First-principles data

According to PET-OMAD-S+D3(BJ) (machine-learned potential), AsI3 (P-31m) has a V/N of 33.0 Å³/atom. Experiment gives AsI3 (R-3) a volume of 40.19 Å³/atom (diffraction). At the PBE+D3(BJ) level, the lithium yttrium zinc phosphide LiYZn₆P₅ (I4mm, no. 107) (P = 0.5 GPa) shows a V/N of 17.1 Å³/atom. According to PBE, the potassium thallium tin fluoride KTlSnF₆ (P3m1, no. 156) (remark: doubtful) has a hole effective mass mh* harmonically averaged over directions of 1.882 m_e. At the LDA level, NaCl-type CdTe ((001) plane strained biaxially by +0.5%) (remark: doubtful) shows a N(EF) of 0.514 states/eV per atom.